We ran DFT (PBEsol) on zircon DyVO₄ and found that its unit-cell parameter a is 7.121 angstrom, its unit-cell edge length c is 6.229 angstrom, its calculated density is 5.835 g cm⁻³, its mean distance to the closest neighbouring atom is 1.806 angstrom and its average bond length from Dy to its 8 closest atoms is 2.354 angstrom. Experiment gives DyVO4 (I41/amd) a = 7.135, c = 6.288 Å (diffraction). We ran PET-OMat-S (machine-learned potential) on a neutral Si vacancy (site 6 of 6) in SnGe3Si6 [Cm] (30-atom cell, from the pure elements) and found that its E_f is 2.8 eV. When a (110)-oriented slab of Y₂PtIn (about 10 Å thick (on the ordered crystal's own axes), with Ga for the outermost In) is calculated with DFT (PBEsol), the work function φ is 3.3 eV. We ran DFT (PBEsol) on the (010) surface of Sc3SiSe2 [C2/c] (17.2 Å film) and found that its surface energy is 1.6 J/m^2.